Computed values

| Crystal | Space group | Case | Method | Remark | Result | measured |
|---|---|---|---|---|---|---|
| Ga2 In1 Lu1 O6 | P-3m1, #164 | - | DFT (PBEsol) | - | hole eff. mass (directional harmonic avg.) 1.984 m_0 | - |
| PbZrO3 | P4mm | -0.75% biaxial strain in the (001) plane | HSE06@PBE | - | theoretical direct gap Eg,dir 3.761 eV | - |
| O6 Ru1 Sn1 Sr2 | P4/mmm, #123 | - | MACE-MPA-0 (machine-learned potential) | not the ground state | bulk modulus B0 152 GPa | - |
| PtNi3 | Pmmm | - | SevenNet-0 (machine-learned potential) | - | atomic volume 12.2 A^3/atom | - |
| Ca1 Cd1 F1 P1 | P4/nmm, #129 | - | optB88-vdW | - | theoretical direct gap Eg,dir 1.310 eV | - |
| Ge1 Ni1 Pd1 Si1 | P21/m, #11 | (001)-plane biaxial strain: +3% | DFT (PBE) | - | DOS near EF (about ±0.2 eV) 0.347 states/eV per atom; strain-induced change in total energy 14.44 meV per atom; average in-plane normal stress (+ tensile, − compressive) 5.029 GPa | - |
| Al3 As2 P1 | P3m1, #156 | (11-20)-plane biaxial strain: +1% | DFT (PBEsol) | - | hole eff. mass (directional harmonic avg.) 0.274 m_0 | - |
| B4 magnesium oxide | - | - | hybrid DFT (HSE06) | - | theoretical electronic band gap 5.09 eV | MgO (rock-salt, Fm-3m): band gap 7.8 eV (approximate) |
| ordered GeZr0.5Ti0.5O3 | P4mm, #99 | - | DFT (PBEsol) | - | hole eff. mass (directional harmonic avg.) 0.634 m_0; energy per atom referenced to the Pmm2 structure -7.81 meV per atom | - |
| Cd4 Mg2 S7 Zn1 | R-3m, #166 | (0001)-plane biaxial strain: +1% | DFT (PBE) | - | strain-induced change in total energy 1.640 meV per atom; average in-plane normal stress (+ tensile, − compressive) 1.342 GPa | - |
| AlB7As8 | Imm2 | - | DFT-LDA | - | formation energy from the elements 0.53 eV/atom | - |
| Br1 Ge2 P1 | - | nanosheet, uniaxial ε = +1.2% along the shortest lattice translation | DFT (PBE) | - | cell length a 3.826 Å; unit-cell parameter b 4.593 Å; mean NN distance 2.505 Å; thickness d from the bottommost to the topmost atom 8.624 Å; shortest bond length from P to its first coordination sphere 2.422 Å; distance from P to its farthest first-shell neighbor 2.490 Å | - |
| β-tungsten disilicide | - | - | PET-OMat-S (machine-learned potential) | - | atomic volume 13.6 A^3/atom | WSi2 (I4/mmm): volume 13.48 Å³/atom (diffraction) |
| HfPtS2Se2 | Pm | +3% shear strain between [010] and [100] | GW (G₀W₀@PBE) | - | theoretical direct gap Eg,dir 1.393 eV | - |
| In3AlSbAs3 | P3m1 | - | PBE+D3 | without LO-TO splitting | maximum zone-center phonon frequency (no LO-TO splitting) 298 cm⁻¹ | - |
| ordered Sn0.5Si0.5O2 | I-4, #82 | (110)-plane biaxial strain: +0.5% | DFT (PBEsol) | - | average electron effective mass 0.60 m_0 | - |
| Cr1 O6 Te1 | Pmn21, #31 | - | rev-vdW-DF2 | - | formation energy from the elements -1.14 eV/atom | - |
| Na1 O2 Pb1 | P4/mmm, #123 | - | DFT (PBEsol) | - | atomic volume 13.7 A^3/atom | - |
| Ga3Al3P5Sb | P3m1 | on the lattice of Ga3Al3As5Sb | DFT (PBE) | - | mean NN distance 2.489 Å; mean P-site bond distance (CN = 4) 2.494 Å | - |
| Pd1 Pt1 Si2 | Pmn21, #31 | - | DFT (PBE) | - | formation energy from the elements -0.61 eV/atom | - |
| Cu1 Ga1 O8 W2 | P2, #3 | +3% equibiaxial strain in (001), other strain components zero | PET-MAD-S 1.6+D3(BJ) (machine-learned potential) | - | strain-induced change in total energy 18.18 meV per atom; average in-plane normal stress (+ tensile, − compressive) 8.184 GPa | - |
| SnSSe | Imma | - | r²SCAN+rVV10 | doubtful: it includes the strain energy of another functional's geometry | formation energy from the elements -0.51 eV/atom | - |
| C6 Si1 Ti5 | P31m, #157 | - | DFT (PBEsol) | - | DOS near EF (about ±0.4 eV) 0.116 states/eV per atom | - |
| CsNbWO6 | Imma | +4.5% biaxial strain in the (100) plane | DFT (PBEsol) | doubtful | average electron effective mass 0.85 m_0 | - |